DFT (LDA) run on B1 silicon carbide finished: V/N = 8.1 Å³ per atom; vs observed: SiC (R3m): volume = 10.33 Å³/atom (diffraction)